Simulation summary

mercuric cyanamide [P2$_{1}$/c], at 4 gigapascals; r2SCAN+rVV10; electron effective mass 0.51 m_e
IrGe [P63/mmc]; MACE-MPA-0 (machine-learned potential); formation energy from the elements -0.25 eV/atom; vs experiment: IrGe (Pnma): formation enthalpy -66.21 kJ/mol (direct synthesis calorimetry)
CrAu2 [Pnma], at 12 GPa; TASK; density of states within about 0.4 eV of the Fermi energy 0.397 states/eV per atom; maximum local spin moment 3.953 μB
Fe$_{5}$Co$_{4}$Si$_{3}$ [Imm2]; GGA-PBEsol; volume per atom 10.6 Å3/atom
antiperovskite Lu3AlC [Pm-3m]; r²SCAN; calculated band gap 0.00 eV
C4H12Br2CuN20 [P4nc]; r2SCAN+D3(BJ); D$_{calc}$ 2.260 g/cc; average distance from each atom to its closest neighbor 1.235 Å; a 9.498 Å; unit cell dimension c 9.180 Å; mean distance between the Br site and its first-shell neighbors 2.600 Å
B$_{6}$P$_{5}$Sb [Cm]; DFT-LDA (remark: doubtful: it includes the strain energy of another functional's geometry); formation energy from the elements -0.24 eV/atom
Hf$_{7}$AlC$_{2}$N$_{2}$ [Pmm2], at 16 gigapascals; r²SCAN; calculated band gap 0.00 eV
PtSTe [F$\bar{4}$3m]; GGA-PBEsol; G$_{VRH}$ 22.17 GPa; modulus of elasticity (Hill average) 57.35 GPa; c$_{11}$ 66.33 GPa; c$_{12}$ 36.29 GPa; c$_{44}$ 28.77 GPa
Ti$_{3}$TaZn$_{2}$C$_{2}$ [P3m1]; PET-MAD-S 1.6 (machine-learned potential); c$_{44}$ 70.59 GPa; Hill-averaged Poisson ratio 0.262; v$_{L}$ (polycrystal) 5.866 km s⁻¹; transverse sound velocity v$_{t}$ of the polycrystalline aggregate 3.333 km s⁻¹; Debye temperature from elastic constants 462.5 K
In$_{4}$Se$_{5}$S$_{3}$ [Cm], Cm ordered phase, 33% dissimilar pairs; MACE-MPA-0+D3(BJ) (machine-learned potential); volume per atom 24.6 Å3/atom
I$_{2}$Br [C2], uniaxially strained by -1% along [100]; HSE06+D3 (remark: doubtful: it relaxed to a cell whose proportions differ from the given one's by over 8%); electron effective mass 0.96 m_e
PbSn$_{2}$Mg$_{2}$Te$_{5}$ [I4mm], uniaxially strained by +1% along [110]; HSE; calculated smallest direct gap 0.897 eV; strain energy 0.971 meV atom⁻¹; uniaxial normal stress (compression negative) 1.013 GPa
In$_{3}$Al$_{5}$Sb$_{7}$As [R3m], lattice fixed to that of Ga$_{3}$Al$_{5}$Sb$_{7}$As; GGA-PBEsol; calculated band gap 0.00 eV
Fe$_{3}$Co$_{2}$PtNi$_{2}$ [Fmmm]; DFT-LDA (remark: doubtful: it includes the strain energy of another functional's geometry); formation energy from the elements -0.02 eV/atom
SiO2 [P21/c], -3% biaxial strain in the (001) plane, other dimensions held; GGA-PBEsol; strain energy 5.445 meV atom⁻¹; mean in-plane stress (negative in compression) -1.859 GPa
Mn$_{5}$Fe$_{2}$Co$_{3}$ [P4/mmm], +1% isotropic strain within the (100) plane; GGA-PBEsol; unit cell dimension c 14.14 Å; D$_{calc}$ 8.503 g/cc; average distance from each atom to its closest neighbor 2.421 Å; shortest Fe–neighbor distance in the first coordination shell 2.411 Å; largest Fe–ligand distance in the first coordination shell 2.417 Å; strain along the (100) plane normal -1.157 %
Zr$_{4}$SiCdC$_{2}$ [P$\bar{6}$m2]; r²SCAN; density of states within about 0.2 eV of the Fermi energy 0.446 states/eV per atom
Ni6In [R-3]; r²SCAN; formation energy from the elements 0.14 eV/atom
SrPb2SnTe3S [Pm], +1% uniaxial strain along [100]; LAK; electron effective mass 0.32 m_e
Lu2SnO [P4/nmm], +4.5% uniaxial strain along [110]; r²SCAN; a 4.484 Å; unit cell dimension c 8.490 Å; D$_{calc}$ 9.441 g/cc; average distance from each atom to its closest neighbor 2.469 Å; shortest O–neighbor distance in the first coordination shell 2.227 Å; largest O–ligand distance in the first coordination shell 2.319 Å
NbWGe2Si2 [C2/m], -1.6% biaxial strain in the (001) plane; r²SCAN; largest Nb–ligand distance in the first coordination shell 2.729 Å; strain along the (001) plane normal 1.110 %
terbium oxide selenide [I4/mmm]; GGA-PBEsol; formation energy from the elements -3.07 eV/atom
Mg$_{4}$LaGa$_{3}$ [P4/mmm]; GGA-PBEsol; volume per atom 22.1 Å3/atom